Computed values

α-titanium sesquioxide(0001) slab, 4.7-Å-thick slab by DFT-PBEsol -> calculated band gap Eg 0.00 eV [experimental value: bulk Ti2O3 (corundum, R-3c): band gap 0.1 eV (earlier experiment)]
aluminium tantalate(010) slab (#60), 5.6-Å-thick slab by DFT-PBEsol -> calculated band gap Eg 4.47 eV
GeSi5 (C2/m) by DFT-PBEsol -> calculated band gap Eg 0.44 eV
rhombohedral bismuth(III) selenide (#166), 2D slab, 1 ML by PBEsol+D3(BJ) -> calculated band gap Eg 0.85 eV [experimental value: Bi2Se3 (tetradymite-type, 2 quintuple layers, R-3m): optical gap 0.8 eV (few layers, film, 2 layers, optical absorption)]
InAlSb2 (#31) by MS2 -> calculated band gap Eg 0.75 eV
BeCd2SSe2 (Imm2), (010) surface, 18.4 Å film by HSE06@PBE -> calculated band gap Eg 2.05 eV
HfTiN2Cl2 (#25) by GLLB-SC -> calculated band gap Eg 2.12 eV
cobalt metastannate (#148) by rev-vdW-DF2 -> calculated band gap Eg 0.00 eV
Al10InGaN12 (#12) by DFT-PBEsol -> calculated band gap Eg 3.39 eV
HZO(100) slab (#65), 3.5-Å-thick slab by rev-vdW-DF2 -> calculated band gap Eg 0.00 eV
PtPb (P63/mmc), (10-10) surface, 11.2 Å film by DFT-PBE -> calculated band gap Eg 0.00 eV
InGaTe2 (#186), 2D slab, 2-layer-thick film by r2SCAN+D3(BJ) -> calculated band gap Eg 1.17 eV
antimony sulfide (#166), 2D slab, 1 ML by HSE06@PBE -> calculated band gap Eg 1.18 eV [experimental value: bulk Sb2S3 (orthorhombic, Pnma): band gap 1.7 eV (300 K)]
Ga5As4Sb (#160) by DFT (r2SCAN) (remark: doubtful: so small a gap may close between the k-points) -> calculated band gap Eg 0.02 eV
zinc-blende boron phosphide(110) slab, 6.4-Å-thick slab by DFT-PBE -> calculated band gap Eg 0.64 eV [experimental value: bulk BP (F-43m): band gap 2.0 eV (300 K)]
In2SeS (#186), 2D slab, 2-layer-thick film by PBE+D3 -> calculated band gap Eg 1.16 eV
Sc3Sb2AsSe3Te6, 2D slab by rSCAN -> calculated band gap Eg 0.96 eV
SnPtS4 (#10), 2D slab, 1 ML by hybrid DFT (HSE06) -> calculated band gap Eg 2.15 eV
PbGeO2 (Pc) by HSE06@PBE -> calculated band gap Eg 2.34 eV
CuInTe2 (I-42d), (110) surface, 6.5 Å film by hybrid DFT (HSE06) -> calculated band gap Eg 0.91 eV [experimental value: bulk CuInTe2 (I-42d): band gap 0.95 eV]
BaTiO3 (Pm-3m) by DFT (LDA) -> calculated band gap Eg 1.79 eV [experimental value: band gap 3.41 eV (thermal gap from high-temperature equilibrium conductivity (above 600 C), conductivity minimum vs PO2)]
Pb4Te3Se, sheet by DFT (r2SCAN) -> calculated band gap Eg 1.19 eV
Mg10CdPb(10-10) slab (#189), 9.5-Å-thick slab by DFT-PBEsol -> calculated band gap Eg 0.00 eV
W3MoS5Se3 (Pm) by HSEsol -> calculated band gap Eg 1.45 eV
In4TeSeS2 (#8), 2D slab, 2-layer-thick film by HSE06@PBE -> calculated band gap Eg 1.71 eV
WMo3S6Te2 (Pm) by HSE06@PBE -> calculated band gap Eg 0.74 eV
Li4Zn4As3P (P-43m) by hybrid DFT (HSE06) -> calculated band gap Eg 1.61 eV
Au (Fm-3m), (001) surface, 16.3 Å film by LDA (VWN) -> calculated band gap Eg 0.00 eV [experimental value: bulk Au (Fm-3m): band gap 0 eV (a metal, no gap)]
Ti3CrN4 (P4/mmm) by hybrid DFT (HSE06) -> calculated band gap Eg 0.00 eV
CdO (F-43m), (110) surface, 7.2 Å film by HSE06+D3(BJ) -> calculated band gap Eg 1.74 eV [experimental value: bulk CdO (Fm-3m): band gap 0.8 eV]
SnSSe (#12) by HSE06@PBE -> calculated band gap Eg 1.36 eV [experimental value: SnSSe (alloy, P-3m1): band gap 1.59 eV (nanostructure, diffuse reflectance)]
CsNa2BO3, (100)-oriented slab, thickness ≈ 9 Å, Se substituted for the outermost O by PBE0@PBE -> calculated band gap Eg 3.44 eV